Simulation summary

[r²SCAN] Nb3AlC2 (P6_3/mmc, hexagonal), +1% biaxial strain in the (0001) plane: V/N = 13.6 A^3/atom
[GGA-PBEsol] PdNi (R-3m, rhombohedral), -1% biaxial strain in the (0001) plane: V/N = 12.6 A^3/atom
[GGA-PBEsol] SrMgF4 (P4/nmm): V/N = 12.9 A^3/atom [lab value: SrMgF4 (P21): volume 13.31 Å³/atom (298 K, diffraction)]
[PET-OMat-S (machine-learned potential)] Na3CuO2 (Ibam, orthorhombic): V/N = 14.1 A^3/atom
[GGA-PBEsol] Cr3Fe3Ge2 (Amm2, orthorhombic): V/N = 11.6 A^3/atom
[DFT-LDA] Al2B3N2P3 (Cm, monoclinic), +3% uniaxial strain along [010]: V/N = 11.9 A^3/atom
[GGA-PBE] Mg4S2SeTe (R3m, rhombohedral): V/N = 26.6 A^3/atom
[GFN1-xTB (tight binding)] Ti4CN3 (Cmmm, orthorhombic), +1% biaxial strain in the (001) plane: V/N = 9.5 A^3/atom
[GGA-PBEsol] TaNbO5 (Pm, monoclinic), +3% biaxial strain in the (001) plane: V/N = 14.4 A^3/atom
[GGA-PBE] HfZr3Si2Ge2 (Pm, monoclinic): V/N = 18.2 A^3/atom
[r²SCAN] tetragonal CaCl2, at 1.5 GPa: V/N = 27.5 A^3/atom [lab value: CaCl2 (Pnnm) at ambient pressure: volume 28.09 Å³/atom (diffraction)]
[MACE-MPA-0 (machine-learned potential)] Bi2AlGaO6 (R3): V/N = 12.1 A^3/atom
[r²SCAN] Sc4Mn7Al (P-3m1), -1% uniaxial strain along [11-20]: V/N = 14.0 A^3/atom
[r²SCAN+SOC] Pb3SiGe4 (P-43m, cubic): V/N = 28.8 A^3/atom
[MACE-MPA-0 (machine-learned potential)] Ba2TiHfO6 (P4/mmm, tetragonal), at 4 GPa: V/N = 13.7 A^3/atom
[PET-OMAD-S (machine-learned potential)] In6N5P (P3m1, trigonal): V/N = 16.9 A^3/atom